## sodium zirconium sulfide (Na5Zr2S3) (space group P-6m2, hexagonal)
r2SCAN meta-GGA results
largest atomic moment: 0.10 μB
magnetisation: 0.02 T
size of the spin polarisation at Fermi level: 43 %
lead of parallel spins over the best other order: 6 meV per magnetic atom

## cesium manganese vanadium chloride (Cs2MnVCl6) (space group Fm-3m, cubic)
DFT (PBE) results
largest atomic moment: 4.34 μB
magnetisation: 0.00 T
lead of parallel spins over the best other order: -12 meV per magnetic atom

## CrTi2O4 (space group Fd-3m)
r2SCAN meta-GGA results
largest atomic moment: 3.20 μB
magnetisation: 0.87 T
size of the spin polarisation at Fermi level: 72 %
lead of parallel spins over the best other order: 18 meV per magnetic atom

## manganese palladium fluoride (MnPdF6) (space group R-3, rhombohedral)
r²SCAN+U results
largest atomic moment: 2.66 μB
magnetisation: 0.58 T
lead of parallel spins over the best other order: 3 meV per magnetic atom

## RbNiWCl6 (space group Pmma)
r²SCAN+U+rVV10 results
largest atomic moment: 1.94 μB
magnetisation: 0.23 T

## potassium chromium chloride (KCrCl3) (space group Pbam, orthorhombic)
r²SCAN+U results
largest atomic moment: 3.48 μB
magnetisation: 0.38 T
lead of parallel spins over the best other order: 12.2 meV per magnetic atom

## MnPdGe (space group P-62m)
r2SCAN meta-GGA results
largest atomic moment: 3.90 μB
magnetisation: 0.92 T
size of the spin polarisation at Fermi level: 1 %
lead of parallel spins over the best other order: 9 meV per magnetic atom
measured: saturation moment per atom = 1.167 μB (powder, 6 K, saturation magnetization)

## lithium manganese rhodium oxide (Li11Mn2Rh7O20) (space group P-1, triclinic)
r²SCAN+U results
remark: the magnetic order is undecided
largest atomic moment: 2.67 μB
magnetisation: 0.00 T
lead of parallel spins over the best other order: -1 meV per magnetic atom

## Mn2 Na1 Sb1 Te1 (space group P3m1, trigonal)
r²SCAN+rVV10 results
largest atomic moment: 4.26 μB
magnetisation: 0.00 T
lead of parallel spins over the best other order: -244 meV per magnetic atom

## ScCo4Cu (space group F-43m)
r2SCAN meta-GGA results
largest atomic moment: 1.80 μB
magnetisation: 0.91 T
size of the spin polarisation at Fermi level: 68 %
lead of parallel spins over the best other order: 111 meV per magnetic atom

## manganese iron phosphide (MnFe2P) (space group I-4, tetragonal)
DFT (PBE) results
largest atomic moment: 2.28 μB
magnetisation: 1.40 T
size of the spin polarisation at Fermi level: 24 %
lead of parallel spins over the best other order: 18 meV per magnetic atom

## copper palladium fluoride (CuPdF6) (space group P-1, triclinic)
r2SCAN meta-GGA results
largest atomic moment: 0.80 μB
magnetisation: 0.12 T
lead of parallel spins over the best other order: 3 meV per magnetic atom

## cesium barium europium chloride (Cs2BaEuCl6) (space group R3, rhombohedral)
DFT (PBE) results
largest atomic moment: 6.84 μB
magnetisation: 0.21 T
lead of parallel spins over the best other order: 0.0 meV per magnetic atom

## sodium nickel palladium fluoride (Na2NiPdF6) (space group R3, rhombohedral)
r²SCAN+U results
largest atomic moment: 1.73 μB
magnetisation: 0.00 T

## Mn4InAl3 (space group P4/mmm)
r2SCAN meta-GGA results
largest atomic moment: 3.47 μB
magnetisation: 0.00 T
size of the spin polarisation at Fermi level: 0.0 %
lead of parallel spins over the best other order: -81 meV per magnetic atom

## gallium chromium selenide (GaCrSe3) (space group C2/m, monoclinic)
DFT (PBE) results
largest atomic moment: 2.77 μB
magnetisation: 0.00 T
lead of parallel spins over the best other order: -12 meV per magnetic atom

## potassium molybdenum bromide (KMo2Br7) (space group Cmcm, orthorhombic)
r²SCAN+rVV10 results
largest atomic moment: 1.79 μB
magnetisation: 0.00 T

## Mn3Ga2O8 (space group P-1)
r2SCAN meta-GGA results
remark: the magnetic order is undecided
largest atomic moment: 3.41 μB
magnetisation: 0.90 T
size of the spin polarisation at Fermi level: 100 %
lead of parallel spins over the best other order: 1 meV per magnetic atom

## lanthanum osmium technetium oxide (LaOsTcO6) (space group P312, trigonal)
r²SCAN+rVV10 results
largest atomic moment: 1.61 μB
magnetisation: 0.00 T

## calcium iron boride (CaFe2B2) (space group I4/mmm, tetragonal)
r2SCAN meta-GGA results
largest atomic moment: 1.13 μB
magnetisation: 0.38 T
size of the spin polarisation at Fermi level: 57 %
lead of parallel spins over the best other order: 7.5 meV per magnetic atom

## barium iron fluoride (BaFeF4) (space group Cmc21, orthorhombic)
DFT (PBE) results
largest atomic moment: 3.29 μB
magnetisation: 0.00 T
lead of parallel spins over the best other order: -42 meV per magnetic atom
measured: ordered moment = 4.1 μB (for Fe, 4.2 K)

## strontium titanium tantalum oxide (Sr2TiTaO6) (space group P-1, triclinic)
r²SCAN+U results
largest atomic moment: 0.64 μB
magnetisation: 0.00 T
lead of parallel spins over the best other order: -15 meV per magnetic atom

## Gd-Mg-Al compound GdMgAl4 (space group F-43m, cubic)
r2SCAN meta-GGA results
largest atomic moment: 7.37 μB
magnetisation: 0.81 T
size of the spin polarisation at Fermi level: 25 %
lead of parallel spins over the best other order: 22 meV per magnetic atom

## MnO (space group R-3m)
r²SCAN+U results
largest atomic moment: 4.24 μB
magnetisation: 0.00 T
lead of parallel spins over the best other order: -89 meV per magnetic atom
measured: MnO (Fm-3m): ordered moment = 4.79 μB (for Mn)

## potassium nickel telluride (KNi3Te3) (space group Immm, orthorhombic)
r²SCAN+rVV10 results
remark: the magnetic order is undecided
largest atomic moment: 0.58 μB
magnetisation: 0.13 T
size of the spin polarisation at Fermi level: 3 %
lead of parallel spins over the best other order: 1 meV per magnetic atom

## thorium iridium phosphide (ThIr2P2) (space group P4/nmm, tetragonal)
r2SCAN meta-GGA results
remark: the magnetic order is undecided
largest atomic moment: 0.19 μB
magnetisation: 0.00 T
size of the spin polarisation at Fermi level: 0.0 %
lead of parallel spins over the best other order: -1 meV per magnetic atom

## YMnPO (space group P4/nmm)
r²SCAN+rVV10 results
largest atomic moment: 3.54 μB
magnetisation: 0.00 T
lead of parallel spins over the best other order: -459 meV per magnetic atom

## CoN (space group F-43m)
r2SCAN meta-GGA results
largest atomic moment: 1.12 μB
magnetisation: 0.00 T
size of the spin polarisation at Fermi level: 0.0 %
lead of parallel spins over the best other order: -37.1 meV per magnetic atom

## B1 Ba3 O6 V1 (space group P21, monoclinic)
r²SCAN+U results
largest atomic moment: 1.27 μB
magnetisation: 0.00 T

## thallium nickel manganese oxide (Tl2NiMnO6) (space group P21/c, monoclinic)
r²SCAN+U results
largest atomic moment: 2.77 μB
magnetisation: 0.53 T
lead of parallel spins over the best other order: 6 meV per magnetic atom

## Ni4N (space group Pm-3m)
r2SCAN meta-GGA results
largest atomic moment: 1.10 μB
size of the spin polarisation at Fermi level: 0.0 %

## thallium protactinium uranium oxide (Tl2PaUO6) (space group Fm-3m, cubic)
r²SCAN+U results
remark: the magnetic order is undecided
largest atomic moment: 0.91 μB
magnetisation: 0.00 T
lead of parallel spins over the best other order: 0.0 meV per magnetic atom